Simulation summary

According to DFT (PBEsol), SrMnRuAs2 (F222) (remark: not the ground state) has a mean atomic volume of 18.8 A^3/atom.

According to r2SCANh, BaTe (Pm-3m) (at 6 GPa) has a mean atomic volume of 33.4 A^3/atom. Experimentally, BaTe (Fm-3m) at ambient pressure has a volume of 42.62 Å³/atom (diffraction).

At the PET-OMat-S (machine-learned potential) level, ZrNbCN (Pmma) shows a mean atomic volume of 11.8 A^3/atom.

According to r2SCAN meta-GGA, Na2TiTeO6 (Fm-3m) has a mean atomic volume of 11.3 A^3/atom.

At the PBEsol+D3(BJ) level, HgB2Si8N8 (P-3m1) shows a mean atomic volume of 18.2 A^3/atom.

According to DFT-LDA, W2NiB2 (Immm) has a mean atomic volume of 10.0 A^3/atom.

At the r2SCAN meta-GGA level, CuSbTe (Pnma) shows a mean atomic volume of 28.5 A^3/atom.

At the PET-MAD-S 1.6 (machine-learned potential) level, ordered Sn0.25Si0.25Ge0.5 (P3m1) (at 4.5 GPa) shows a mean atomic volume of 23.5 A^3/atom.

At the N12 level, AlCoRhNi (Pmmm) shows a mean atomic volume of 11.9 A^3/atom.

At the HSE12s level, LiTaPtZn (F-43m) shows a mean atomic volume of 14.3 A^3/atom.

At the optB88-vdW level, LiNaAg2I4 (I-42m) shows a mean atomic volume of 37.4 A^3/atom.

At the optB88-vdW level, GaSb shows a mean atomic volume of 30.5 A^3/atom.